- CuNi3Pt4 in P4/mmm, P = 2.5 GPa: EAM (force field) mean atomic volume 12.5 A^3/atom
- Ce2MoO6 in I-42m: PET-OMat-S (machine-learned potential) elastic stiffness constant C44 6.02 GPa, Voigt-Reuss-Hill Poisson ratio ν_VRH 0.409
- AuInS in R-3m: PET-OMat-S (machine-learned potential) mean atomic volume 26.3 A^3/atom
- SnTe4Y2 in Cm: DFT (PBEsol) average electron effective mass 0.29 m_e
- La2NbO8Ta in C2: DFT-LDA (remark: doubtful: it includes the strain energy of another functional's geometry) formation energy per atom -3.55 eV/atom
- BaIn2O4 in R-3m: rev-vdW-DF2 mean atomic volume 17.4 A^3/atom [expt.: BaIn2O4 (P21/c): volume = 14.68 Å³/atom (diffraction)]
- AsPt in P63/mmc: HISS+SOC computed band gap 0.00 eV
- Mg5Sn2 in C2/m: DFT (PBEsol) formation energy per atom -0.14 eV/atom